DFT results

[PBE] 2H delafossite AgCoO₂ (remark: without LO-TO splitting): highest zone-center phonon frequency = 613 cm⁻¹
[PET-MAD-S 1.6 (machine-learned potential)] Zn₃Se₂Te in P3m1 (remark: without LO-TO splitting): highest zone-center phonon frequency = 239 cm⁻¹
[MACE-MPA-0 (machine-learned potential)] Mg2SiO4 in P-3m1 (remark: without LO-TO splitting): highest zone-center phonon frequency = 916 cm⁻¹ [experimental value: Mg2SiO4 (spinel, Fd-3m): highest zone-centre phonon = 837 cm⁻¹ (powder, micro-Raman)]
[WC] vacancy-ordered double perovskite Cs₂SnI₆, +2% strain along [111], no Poisson relaxation (remark: without LO-TO splitting): highest zone-center phonon frequency = 163 cm⁻¹
[PET-OMAD-S (machine-learned potential)] Ag6STeI2 in C2 (remark: without LO-TO splitting): highest zone-center phonon frequency = 283 cm⁻¹
[RPBE+D3] wurtzite AlSb in P63mc, -0.75% uniaxial strain along [0001] (remark: without LO-TO splitting): highest zone-center phonon frequency = 324 cm⁻¹ [experimental value: unstrained AlSb (F-43m): highest zone-centre phonon = 319 cm⁻¹ (infrared reststrahlen reflectivity)]
[AM05] B2 CoGa in Pm-3m, -3.6% strain along [110], no Poisson relaxation (remark: without LO-TO splitting): highest zone-center phonon frequency = 305 cm⁻¹
[LDA] GaAlN2 in P3m1, -0.75% uniaxial strain along [11-20] (remark: without LO-TO splitting): highest zone-center phonon frequency = 719 cm⁻¹
[LDA] PbSnSSe in P4/mmm, +1% uniaxial strain along [110] (remark: without LO-TO splitting): highest zone-center phonon frequency = 118 cm⁻¹
[MACE-MPA-0 (machine-learned potential)] Mg₂GeO₂Te₂ in Cm (remark: without LO-TO splitting): highest zone-center phonon frequency = 636 cm⁻¹
[MACE-MPA-0 (machine-learned potential)] SnGe2SiO8 in C2 (remark: without LO-TO splitting): highest zone-center phonon frequency = 988 cm⁻¹
[PBE+D3(BJ)] CuSe in P4/nmm, biaxially strained by +2.4% in the (001) plane, cell otherwise fixed (remark: without LO-TO splitting): highest zone-center phonon frequency = 230 cm⁻¹ [experimental value: unstrained CuSe (hexagonal CuSe, P63/mmc): highest zone-centre phonon = 262 cm⁻¹ (powder, micro-Raman spectroscopy)]
[PET-OMat-S (machine-learned potential)] Nb2CoCu in Pm (remark: without LO-TO splitting): highest zone-center phonon frequency = 247 cm⁻¹
[LDA] TlGaS₂, ultrathin sheet, ε_biax = +1% in plane (remark: without LO-TO splitting): highest zone-center phonon frequency = 317 cm⁻¹
[LDA] Ba₂AgAuBi₂ in P-6m2 (remark: without LO-TO splitting): highest zone-center phonon frequency = 139 cm⁻¹
[SevenNet-0 (machine-learned potential)] Ta₃Mo₃N₄ in P4mm, +0.5% uniaxial strain parallel to [110] (remark: without LO-TO splitting): highest zone-center phonon frequency = 560 cm⁻¹
[SevenNet-l3i5 (machine-learned potential)] Pb₃Au₂O₅F₂ in I4/mmm (remark: doubtful: it relaxed to a cell whose proportions differ from the given one's by over 8%; without LO-TO splitting): highest zone-center phonon frequency = 546 cm⁻¹
[SevenNet-0 (machine-learned potential)] ordered In₀.₅GaAl₀.₅S₃ in R3 (remark: without LO-TO splitting): highest zone-center phonon frequency = 335 cm⁻¹
[MACE-MPA-0 (machine-learned potential)] AgIn₄ in Ccce (remark: without LO-TO splitting): highest zone-center phonon frequency = 134 cm⁻¹
[PBEsol] Sr₂ZrSnO₆ in I4/m, +0.8% uniaxial strain parallel to [001] (remark: without LO-TO splitting): highest zone-center phonon frequency = 770 cm⁻¹
[PBEsol] LiPdGa₂ in Fm-3m, biaxially strained by +2.4% in the (001) plane, cell otherwise fixed (remark: without LO-TO splitting): highest zone-center phonon frequency = 343 cm⁻¹
[PBE] TiO₂ in Fd-3m (remark: without LO-TO splitting): highest zone-center phonon frequency = 970 cm⁻¹ [experimental value: TiO2 (rutile, P42/mnm): highest zone-centre phonon = 826 cm⁻¹ (Raman-active B2g mode)]
[MACE-MPA-0 (machine-learned potential)] BaPbSn₂O₆ in P4/mmm (remark: without LO-TO splitting): highest zone-center phonon frequency = 664 cm⁻¹
[PBEsol] Bi2Te3, sheet, -0.5% biaxial strain in its plane (remark: without LO-TO splitting): highest zone-center phonon frequency = 149 cm⁻¹
[PET-MAD-S 1.6 (machine-learned potential)] rock salt CaTe in Fm-3m, +2% strain along [001], no Poisson relaxation (remark: without LO-TO splitting): highest zone-center phonon frequency = 159 cm⁻¹
[PBEsol] Be₂Cd₃S₄Te in I-4m2 (remark: without LO-TO splitting): highest zone-center phonon frequency = 523 cm⁻¹
[LDA] Sb₂WO₆ in Aea2 (remark: without LO-TO splitting): highest zone-center phonon frequency = 1010 cm⁻¹ [experimental value: Sb2WO6 (P-1): highest zone-centre phonon = 884 cm⁻¹ (nanostructure, 295 K, Raman)]
[PBE] zinc blende GaSb, keeping the AlSb lattice (remark: without LO-TO splitting): highest zone-center phonon frequency = 208 cm⁻¹ [experimental value: unstrained GaSb (zinc blende, F-43m): highest zone-centre phonon = 225.6 cm⁻¹ (Raman scattering)]
[PET-MAD-S 1.6 (machine-learned potential)] 1T-PdTe₂, pressure: 2 GPa (remark: without LO-TO splitting): highest zone-center phonon frequency = 181 cm⁻¹
[PET-MAD-S 1.6 (machine-learned potential)] LaYO₃ in P3m1 (remark: without LO-TO splitting): highest zone-center phonon frequency = 483 cm⁻¹
[PBEsol] CuIrAl in Pmmm (remark: without LO-TO splitting): highest zone-center phonon frequency = 411 cm⁻¹
[MACE-MPA-0 (machine-learned potential)] AgIn3 in P4/mmm (remark: without LO-TO splitting): highest zone-center phonon frequency = 107 cm⁻¹